{"formula": "BiSbS3", "sg": "P21/m", "case": "sheet, 3 layers", "xc": "optB88-vdW", "electron affinity χ [eV]": 5.51}
{"formula": "ordered Cd0.5Hg0.5Te", "sg": "#160", "case": "(11-20) slab, 4.7 Å slab", "xc": "HSE06", "electron affinity χ [eV]": 3.37}
{"formula": "ZrSn2S6", "case": "sheet", "xc": "PBE", "electron affinity χ [eV]": 5.69}
{"formula": "Zn3Cd2S3Se2", "sg": "#160", "case": "(11-20) slab, 4.0 Å slab", "xc": "PBEsol", "electron affinity χ [eV]": 3.55}
{"formula": "CdS", "sg": "P63/mmc", "case": "(10-10) surface, 9.9 Å film", "lab value": "CdS (P63mc): electron affinity = 4.8 eV (single crystal, photoemission)", "xc": "LDA", "electron affinity χ [eV]": 5.27}
{"formula": "ordered Mg0.5Zn0.5F2", "sg": "#65", "case": "(100) slab, 13.4 Å slab", "xc": "PBE", "electron affinity χ [eV]": 4.70}
{"formula": "MoSeTe", "sg": "#8", "case": "freestanding sheet, thickness of 2 layers", "xc": "PBE+D3(BJ)", "remark": "doubtful", "electron affinity χ [eV]": 3.46}
{"formula": "InBNP", "sg": "#156", "case": "(11-20) slab, 10.1 Å slab", "xc": "HSE03", "electron affinity χ [eV]": 4.06}
{"formula": "GeZrO4", "sg": "#65", "case": "(010) slab, 13.4 Å slab", "xc": "PBE", "electron affinity χ [eV]": 6.00}
{"formula": "GeSc2Te4", "sg": "#119", "case": "(100) slab, 5.8 Å slab", "xc": "LDA", "electron affinity χ [eV]": 4.52}
{"formula": "PbSn3O8 (lead tin oxide)", "sg": "#65", "case": "(010) slab, 10.3 Å slab", "xc": "HSE06@PBE", "electron affinity χ [eV]": 7.03}
{"formula": "GeSiO4", "sg": "C2221", "case": "(110) surface, 5.1 Å film", "xc": "PBE", "electron affinity χ [eV]": 4.19}
{"formula": "Sn3MgO4 (tin magnesium oxide)", "sg": "#38", "case": "freestanding sheet, thickness of 2 layers", "xc": "vdW-DF", "remark": "doubtful", "electron affinity χ [eV]": 2.53}
{"formula": "Sb2Te2Se", "case": "freestanding sheet", "xc": "HSE06@PBE", "electron affinity χ [eV]": 3.86}
{"formula": "PbSb2O6-type strontium metaantimonate", "sg": "#162", "case": "(11-20) slab, 8.0 Å slab", "xc": "PBE", "electron affinity χ [eV]": 5.17}
{"formula": "chalcopyrite cadmium silicon diarsenide", "case": "(110) slab, 6.3 Å slab", "lab value": "CdSiAs2 (chalcopyrite, I-42d): electron affinity = 3.85 eV", "xc": "PBE", "electron affinity χ [eV]": 4.61}
{"formula": "GaB2N3", "sg": "#44", "case": "(100) slab, 4.1 Å slab", "xc": "HSE06@PBE", "electron affinity χ [eV]": 4.26}
{"formula": "Bi2O2S (bismuth oxysulphide)", "sg": "#139", "case": "(100) slab, 3.8 Å slab", "xc": "HSE03", "electron affinity χ [eV]": 3.10}
{"formula": "4H-germanium", "case": "(0001) slab, H-terminated 13.2 Å slab", "xc": "HSE06", "electron affinity χ [eV]": 3.71}
{"formula": "ordered Sn0.5Ge0.5O2", "sg": "#113", "case": "(100) slab, 7.0 Å slab", "xc": "LDA", "electron affinity χ [eV]": 6.88}
{"formula": "cuprite-type disilver oxide", "case": "(111) slab, 8.3 Å slab", "xc": "PBE", "electron affinity χ [eV]": 4.64}
{"formula": "AuGaTe2", "sg": "P3m1", "case": "(11-20) surface, 8.8 Å film", "xc": "optB88-vdW", "electron affinity χ [eV]": 4.30}
{"formula": "BiPO4", "sg": "Cmcm", "case": "(100) surface, 10.5 Å film", "xc": "PBEsol", "electron affinity χ [eV]": 4.24}
{"formula": "CuPt-ordered InP0.5As0.5", "sg": "#160", "case": "(11-20) slab, 4.2 Å slab", "xc": "PBE+D4", "electron affinity χ [eV]": 3.56}
{"formula": "SnGeS2Se2", "case": "sheet", "xc": "RPBE+D3", "remark": "doubtful", "electron affinity χ [eV]": 5.31}
{"formula": "alpha-quartz germanium(IV) oxide", "sg": "#152", "case": "(0001) slab, 9.5 Å slab", "xc": "PBE0@PBE", "electron affinity χ [eV]": 3.80}
{"formula": "ZrS2 (zirconium disulphide)", "sg": "#14", "case": "(010) slab, 9.5 Å slab", "xc": "PBE", "electron affinity χ [eV]": 3.33}
{"formula": "GeC (germanium carbide)", "sg": "#194", "case": "freestanding sheet, thickness of 4 layers", "xc": "HSE06@PBE", "electron affinity χ [eV]": 4.06}
{"formula": "LiOH (anhydrous lithium hydroxide)", "sg": "#129", "case": "freestanding sheet, thickness of 3 layers", "xc": "PBE+D3(BJ)", "electron affinity χ [eV]": 1.04}
{"formula": "cubic diamond (carbon)", "case": "(110) slab, H-terminated 12.6 Å slab", "xc": "PBEsol", "electron affinity χ [eV]": 0.92}
{"formula": "alpha-tungstia", "sg": "#130", "case": "(100) slab, 10.7 Å slab", "lab value": "WO3 (P21/c): electron affinity = 6.4 eV", "xc": "PBE", "electron affinity χ [eV]": 7.18}
{"formula": "ordered Sc0.5Al0.5N", "sg": "#166", "case": "(11-20) slab, 7.6 Å slab", "xc": "HSE06", "electron affinity χ [eV]": 2.73}